compound	symmetry	case	theory	result	observed
Pb5SnS5Te	P3m1	-	r2SCAN+rVV10	unit-cell edge length a 4.130 Å; cell parameter along the c axis 22.89 Å; mass per unit volume 7.084 g/cc; ⟨d_NN⟩ 2.863 Å; shortest S–X distance (X in the first shell) 2.832 Å; maximum distance from S to its first-shell neighbors 3.248 Å	-
Sn2Si3	Cm	-	r2SCAN meta-GGA	unit-cell edge length a 13.71 Å; b-axis length 4.146 Å; cell parameter along the c axis 10.18 Å; mass per unit volume 4.215 g/cc; ⟨d_NN⟩ 2.458 Å; β (conventional cell) 118.9 °	-
Al2NP	Pmc2_1	-3% uniaxial strain along [010]	r2SCAN meta-GGA	unit-cell edge length a 3.501 Å; b-axis length 5.859 Å; cell parameter along the c axis 5.653 Å; mass per unit volume 2.834 g/cc; ⟨d_NN⟩ 2.017 Å; shortest N–X distance (X in the first shell) 1.902 Å	-
perovskite KZnF3	Pm-3m	-	r2SCAN meta-GGA	unit-cell edge length a 4.050 Å; mass per unit volume 4.036 g/cc; ⟨d_NN⟩ 2.193 Å; shortest Zn–X distance (X in the first shell) 2.025 Å; maximum distance from Zn to its first-shell neighbors 2.025 Å	a = 4.06 Å (E2_1 (perovskite type)), density 4.02 g/cm³ (perovskite)
Na3As-type trilithium phosphide	-	at 6 GPa	r2SCAN meta-GGA	unit-cell edge length a 4.064 Å; mass per unit volume 1.669 g/cc; ⟨d_NN⟩ 2.363 Å; shortest P–X distance (X in the first shell) 2.346 Å; maximum distance from P to its first-shell neighbors 2.631 Å; change in cell volume -11.21 %	Li3P (P63/mmc) at ambient pressure: a = 4.272, c = 7.594 Å; Li3P (hexagonal, P63/mmc) at ambient pressure: density 1.43 g/cm³
Zr3VIn2C2	P3m1	-	r2SCAN meta-GGA	unit-cell edge length a 3.291 Å; cell parameter along the c axis 14.61 Å; mass per unit volume 7.006 g/cc; ⟨d_NN⟩ 2.435 Å	-
LiCu2Si	Fm-3m	at 20 GPa	DFT (PBEsol)	unit-cell edge length a 5.452 Å; mass per unit volume 6.644 g/cc; ⟨d_NN⟩ 2.361 Å; shortest Li–X distance (X in the first shell) 2.361 Å; maximum distance from Li to its first-shell neighbors 2.361 Å; change in cell volume -11.89 %	LiCu2Si (Fm-3m) at ambient pressure: a = 5.776 Å (diffraction)
InAlPAs	Pmm2	+1% biaxial strain in the (001) plane	r2SCAN meta-GGA	unit-cell edge length a 4.111 Å; b-axis length 4.139 Å; cell parameter along the c axis 5.731 Å; mass per unit volume 4.218 g/cc; ⟨d_NN⟩ 2.463 Å; shortest P–X distance (X in the first shell) 2.412 Å	-
LaZnIn2	C2/m	-	r2SCAN meta-GGA	unit-cell edge length a 6.541 Å; b-axis length 6.556 Å; cell parameter along the c axis 4.716 Å; mass per unit volume 7.125 g/cc; ⟨d_NN⟩ 3.271 Å; La–neighbour distance averaged over the 12 closest atoms 3.295 Å	-
ScSb3Se2Te4	Pm	-	r2SCAN+D3(BJ)	unit-cell edge length a 7.310 Å; b-axis length 4.127 Å; cell parameter along the c axis 10.44 Å; mass per unit volume 5.855 g/cc; ⟨d_NN⟩ 2.813 Å; β (conventional cell) 103.8 °	-
Cd2GeSe4	I-42m	+1.6% biaxial strain in the (001) plane	r2SCAN meta-GGA	unit-cell edge length a 6.264 Å; cell parameter along the c axis 10.34 Å; mass per unit volume 5.019 g/cc; ⟨d_NN⟩ 2.453 Å; shortest Se–X distance (X in the first shell) 2.367 Å; maximum distance from Se to its first-shell neighbors 2.666 Å	-
HgN2	C2/m	-	DFT (PBEsol)	unit-cell edge length a 3.387 Å; b-axis length 5.699 Å; mass per unit volume 5.260 g/cc; ⟨d_NN⟩ 1.847 Å; β (conventional cell) 93.46 °	-